Simulation summary

| formula | symmetry | system | experiment | theory | remark | result |
|---|---|---|---|---|---|---|
| TiRh$_5$Zn$_2$ (100) surface | I4/mmm | d$_{slab}$ = 3.9 Å | - | HSE06 hybrid DFT | - | D(E) averaged from about 0.2 eV below to about 0.2 eV above E$_F$ 0.630 states/eV per atom |
| SrMg4Zn | Pmma | neutral Sr-on-Mg antisite (next to 8 Mg, 2 Sr and 2 Zn), 24-atom cell, from the pure elements | - | rev-vdW-DF2 | doubtful: it includes the strain energy of another functional's geometry | defect formation energy 0.55 eV |
| CoNiAl$_3$ (010) surface | Imm2 | d$_{slab}$ = 7.3 Å | - | DFT (PBEsol) | - | net spin moment 0.10 Bohr magnetons per atom |
| Cd2HgTe3 | Cmc21 | - | - | HSE06 hybrid DFT | - | formation energy -0.48 eV/atom |
| Sn$_2$NiF$_6$ | P$\bar{3}$ | 2D sheet, layer count 2 | - | rVV10 | - | VBM depth below vacuum 6.53 eV |
| HfZrAsP | P6$_3$mc | Sb replacing P (SbP), on 1 of 8 sublattice sites | - | PET-OMAD-S (machine-learned potential) | - | substitution energy 2.57 eV |
| Ta$_2$TiO$_6$ | P4$_2$/mnm | - | - | r2SCAN meta-GGA | - | formation energy -3.04 eV/atom |
| ordered In$_{0.875}$Al$_{0.125}$ | Fm$\bar{3}$m | neutral In vacancy defect (VIn) (next to 2 Al and 10 In), 32 atoms per supercell | - | WC | doubtful | D(E) averaged from about 0.4 eV below to about 0.4 eV above E$_F$ 0.558 states/eV per atom |
| Sn2Ge2AsO7 | Cm | far pair | - | r2SCAN meta-GGA | - | net μ$_{spin}$ per cell 2 μ_B; highest spin moment of any atom 0.478 μ_B; binding energy E$_b$ of the defect pair (negative for attraction) -1.706 eV |
| SrSc$_4$Ni$_5$ | P4/mmm | - | - | MACE-MPA-0 (machine-learned potential) | - | compression modulus 77 GPa |
| rutile SnO$_2$ | - | Na replacing Sn (NaSn), 12.5% Na-doped | - | r2SCAN meta-GGA | - | calculated energy separation between the highest filled and lowest empty states 0.000 eV |
| CdI2-type ZrTe$_2$ | - | Na replacing Zr (NaZr), on 1 of 9 sublattice sites | - | DFT-LDA | - | substitution energy 2.77 eV |
| In$_6$N$_2$P$_3$As | Cm | Si replacing As (SiAs), on 1 of 4 sublattice sites | - | r2SCAN meta-GGA | doubtful | net μ$_{spin}$ per cell 0.250 μ_B; highest spin moment of any atom 0.055 μ_B |
| Al2S2ClBr | Cm | N substituting for S (site 2 of 2), 1 in 12 | - | rVV10 | - | calculated widest DOS gap near the Fermi level E$_F$ 3.082 eV; calculated energy separation between the highest filled and lowest empty states 0.027 eV |
| Mg$_3$Y$_3$IrPt$_2$ | P31m | neutral Mg-on-Y antisite (MgY), 27-atom cell, chemical potentials of the pure elements | - | r2SCAN+SOC | doubtful: it includes the strain energy of another functional's geometry | defect formation energy 1.05 eV |
| WSSe | Pnma | 2D sheet, layer count 2 | WSSe (alloy, P63/mmc): optical gap = 1.77 eV (1 layer, micro-photoluminescence peak) | HSE06+D3(BJ) | - | calculated smallest direct gap 2.130 eV; direction-averaged hole mass m$_h$ (harmonic mean) 0.969 m_0 |
| Ru | R$\bar{3}$m | neutral H at an interstitial site ($\mathrm{H_{i}}$), 36 atoms per supercell | - | rev-vdW-DF2 | - | D(E) averaged from about 0.4 eV below to about 0.4 eV above E$_F$ 0.861 states/eV per atom |
| chalcopyrite CdSnAs$_2$ | - | Se replacing Cd (SeCd), on 1 of 8 sublattice sites | - | r2SCAN meta-GGA | doubtful: the k-mesh, or the interpolation on it, may be too coarse | a-axis length 6.213 Å; lattice constant c 11.84 Å |
| BeCdHgS$_3$ (11$\bar{2}$0) surface | P3m1 | d$_{slab}$ = 7.8 Å | - | DFT-LDA | doubtful: it includes the strain energy of another functional's geometry | γ$_{surf}$ 0.29 J/m^2 |
| IrBiSe | P2$_1$/c | - | - | PET-MAD-S 1.6 (machine-learned potential) | - | formation energy -0.30 eV/atom |
| Hf3Sn2S3Se7 | P3m1 | Sb substituting for S (site 2 of 3), 1 in 9 | - | optB88-vdW | - | calculated energy separation between the highest filled and lowest empty states 0.000 eV |
| Sr$_2$TeBr$_2$ | R$\bar{3}$m | 2D sheet, layer count 3 | - | r2SCAN meta-GGA | doubtful: the result may owe much to the strain of another method's geometry | calculated smallest direct gap 3.799 eV |
| NaIrS$_2$ | P$\bar{3}$m1 | - | - | PET-MAD-S 1.6+D3(BJ) (machine-learned potential) | - | lowest q = 0 optical phonon frequency ν$_{opt}$ (minus sign if imaginary) 150.1 cm⁻¹ |
| Sr2HfPtO6 | C2/m | neutral O interstitial, 30-atom cell, from the pure elements | - | r2SCAN meta-GGA | - | defect formation energy 1.51 eV |
| MgHgZn$_2$Se$_2$S$_2$ | Cm | - | - | PBEsol+D3(BJ) | doubtful: it includes the strain energy of another functional's geometry | formation energy -0.70 eV/atom |
| La$_2$C$_2$N$_4$O | C2/c | - | a = 13.53, b = 6.25, c = 6.102 Å (single crystal, single-crystal X-ray diffraction, on the paper's own axes) | r2SCAN meta-GGA | - | a-axis length 13.54 Å; length of lattice vector b 6.261 Å; lattice constant c 6.108 Å |
| Pd$_2$CuIn$_4$ | R$\bar{3}$m | neutral In vacancy defect (VIn) (6-fold site), 28-atom cell, chemical potentials of the pure elements | - | PET-OMAD-S (machine-learned potential) | - | defect formation energy 2.14 eV |
| YSc5Ga2N8 | Cm | - | - | r2SCAN+D3(BJ) | - | calculated widest DOS gap near the Fermi level E$_F$ 0.968 eV; calculated energy separation between the highest filled and lowest empty states 0.968 eV |
| ScTe3 | Cmcm | sheet, 1 layer | - | r2SCAN+D3(BJ) | - | D(E) averaged from about 0.2 eV below to about 0.2 eV above E$_F$ 0.217 states/eV per atom |
| CaCu$_2$Si (10$\bar{1}$0) surface | P6$_3$/mmc | d$_{slab}$ = 10.5 Å | - | DFT-LDA | - | workfunction 3.75 eV |
| La$_2$Pd$_4$InSi$_3$ | P$\bar{4}$m2 | Au replacing Pd (AuPd) (site 3 of 3), on 1 of 16 sublattice sites | - | r2SCAN meta-GGA | - | D(E) averaged from about 0.4 eV below to about 0.4 eV above E$_F$ 0.524 states/eV per atom |
| hexagonal HfB$_2$ | - | F replacing B (FB), on 1 of 16 sublattice sites | - | DFT (PBEsol) | - | D(E) averaged from about 0.4 eV below to about 0.4 eV above E$_F$ 0.186 states/eV per atom |